Calculated properties

Cs2LiTlCl6 [Fm-3m], +1% biaxial strain in the (001) plane by DFT-PBEsol → total (electronic + ionic) dielectric constant 16.7
RbBiSTe [R3m, rhombohedral] by DFT-PBEsol → total (electronic + ionic) dielectric constant 31.4
ZrTi2Pt3Si3 [P3m1], +2% biaxial strain in the (0001) plane, other dimensions held by DFT-r2SCAN → total (electronic + ionic) dielectric constant 21.8
Sr3Al2O6 [I4/mmm, tetragonal] by DFT-PBEsol → total (electronic + ionic) dielectric constant 13.3
GaAl5PAs5 [P3m1] by DFT-PBEsol (remark: doubtful) → total (electronic + ionic) dielectric constant 11.9
SrCu2O2 [I4_1/amd, tetragonal], -1.6% uniaxial strain along [110] by DFT-PBEsol → total (electronic + ionic) dielectric constant 14.5
Zn2Sn2Se3Te [Cm] by DFT-r2SCAN (remark: doubtful) → total (electronic + ionic) dielectric constant 14.9
HfZrSi2O8 [I-4m2, tetragonal] by r²SCAN+D3(BJ)-ATM → total (electronic + ionic) dielectric constant 11.9
GaAlSSe2 [Cc, monoclinic] by DFT-PBEsol → total (electronic + ionic) dielectric constant 9.9
Zn2GeSiSbP3 [P1, triclinic], on the lattice of Zn2SnSiSbP3 by DFT-PBEsol (remark: doubtful) → total (electronic + ionic) dielectric constant 16.6
scheelite-type YVO4 [I4_1/a, tetragonal], +2% uniaxial strain along [001] by DFT-PBEsol → total (electronic + ionic) dielectric constant 16.7; vs experiment: unstrained YVO4 (I41/amd): static permittivity = 9.9 (polycrystal, microwave dielectric measurement)
YCuS2 [P2/m] by DFT-PBEsol (remark: doubtful) → total (electronic + ionic) dielectric constant 15.5
Mg4HfSnO8 [F-43m, cubic] by DFT-PBEsol → total (electronic + ionic) dielectric constant 9.4
Rb2PtSe2 [Immm, orthorhombic], on the lattice of Rb2PtS2 by DFT-PBEsol → total (electronic + ionic) dielectric constant 8.5
CsSiS3 [P-1, triclinic], +1.5% uniaxial strain along [100], other dimensions held by DFT-r2SCAN → total (electronic + ionic) dielectric constant 8.1
NaBC [P6_3/mmc, hexagonal], +3% biaxial strain in the (0001) plane by r²SCAN+D3(BJ)-ATM → total (electronic + ionic) dielectric constant 11.3